* Mo1 O6 Pb3 (space group No. 148): HSE12s calculated Eg 2.20 eV
* Al4 As4 In1 P1 (space group No. 160), +3% biaxial strain in the (0001) plane, other dimensions held: HSE06 calculated Eg 1.64 eV
* GaAl2N3 (space group I-4m2), -3% biaxial strain in the (001) plane: GW (G0W0 from PBEsol) calculated Eg 4.38 eV [expt.: GaAl2N3 (alloy, P63mc): band gap 4.87 eV (film, optical transmittance and reflectance)]
* Al1 La1 O3 (space group No. 74): HSE06 calculated Eg 5.22 eV [expt.: Al1 La1 O3 (perovskite, R-3c): band gap 5.6 eV]
* Al3 As1 Ga1 P3 (space group No. 156): PBEsol calculated Eg 1.29 eV
* Ni5AgSn2 (space group Amm2): HISS calculated Eg 0.00 eV
* LiHfNO (space group P-6m2): r²SCAN50 calculated Eg 5.83 eV
* In2 N4 Sc1 Y1 (space group No. 123), +1.2% biaxial strain in the (001) plane: revM11 calculated Eg 5.50 eV
* Cd2 S3 Se1 Zn2 (space group No. 35), +2.4% uniaxial strain along [010]: BEEF-vdW calculated Eg 1.09 eV
* H1 I1 Te1 Zr1 (space group No. 160): LDA calculated Eg 1.16 eV
* Cd1 Hg1 Te2 (space group No. 122): HSEsol calculated Eg 0.57 eV
* SrCu2O3 (space group Cmmm): HSE06 calculated Eg 0.00 eV